r2SCAN meta-GGA predicts that Zn4BeS5 [I-4m2] (remark: without LO-TO splitting) has a maximum zone-center phonon frequency (no LO-TO splitting) of 564 cm⁻¹.

r2SCAN meta-GGA predicts that SrAg(CO3)2 [C2/c] (remark: has imaginary modes; without LO-TO splitting) has a maximum zone-center phonon frequency (no LO-TO splitting) of 1491 cm⁻¹.

r2SCAN meta-GGA predicts that Li4GeS4 [Pnma] (remark: without LO-TO splitting) has a maximum zone-center phonon frequency (no LO-TO splitting) of 481 cm⁻¹.

r2SCAN meta-GGA predicts that Ba3HfZr2O9 [P-3m1] (remark: without LO-TO splitting) has a maximum zone-center phonon frequency (no LO-TO splitting) of 787 cm⁻¹.

r²SCAN+rVV10 predicts that C16H10CdCl2N10S2 [P-1] (remark: without LO-TO splitting) has a maximum zone-center phonon frequency (no LO-TO splitting) of 3275 cm⁻¹.

r2SCAN meta-GGA predicts that hexagonal gallium phosphide (remark: without LO-TO splitting) has a maximum zone-center phonon frequency (no LO-TO splitting) of 375 cm⁻¹. As measured, GaP (zinc blende, F-43m) has a highest zone-centre phonon of 367 cm⁻¹ (Raman spectroscopy).

r2SCAN meta-GGA gives Sr2CuSi2O7 [P-421m] (remark: without LO-TO splitting) a maximum zone-center phonon frequency (no LO-TO splitting) of 1014 cm⁻¹.

r²SCAN+rVV10 predicts that Cs2S2 (dicesium disulfide) [Immm] (remark: without LO-TO splitting) has a maximum zone-center phonon frequency (no LO-TO splitting) of 486 cm⁻¹.

r2SCAN meta-GGA predicts that Y2Ru2Al [Immm] (remark: without LO-TO splitting) has a maximum zone-center phonon frequency (no LO-TO splitting) of 321 cm⁻¹.

r²SCAN+rVV10 gives C9H14AgN5S3 [P63/m] (remark: without LO-TO splitting) a maximum zone-center phonon frequency (no LO-TO splitting) of 3290 cm⁻¹.

r²SCAN+rVV10 gives Cd4ZnTe5 [R3m] (remark: without LO-TO splitting) a maximum zone-center phonon frequency (no LO-TO splitting) of 185 cm⁻¹.

r2SCAN meta-GGA predicts that alunite (KAl3(SO4)2(OH)6) (remark: without LO-TO splitting) has a maximum zone-center phonon frequency (no LO-TO splitting) of 3662 cm⁻¹.

r2SCAN meta-GGA gives KCuSe [P63/mmc] (remark: without LO-TO splitting) a maximum zone-center phonon frequency (no LO-TO splitting) of 189 cm⁻¹.

r²SCAN+U predicts that MnAlF5 [C2/c] (remark: without LO-TO splitting) has a maximum zone-center phonon frequency (no LO-TO splitting) of 672 cm⁻¹.

r2SCAN meta-GGA gives Ca2LaBiO6 [R-3] (remark: without LO-TO splitting) a maximum zone-center phonon frequency (no LO-TO splitting) of 621 cm⁻¹.

r2SCAN meta-GGA predicts that YSF (yttrium fluorosulfide) [R-3m] (remark: without LO-TO splitting) has a maximum zone-center phonon frequency (no LO-TO splitting) of 444 cm⁻¹.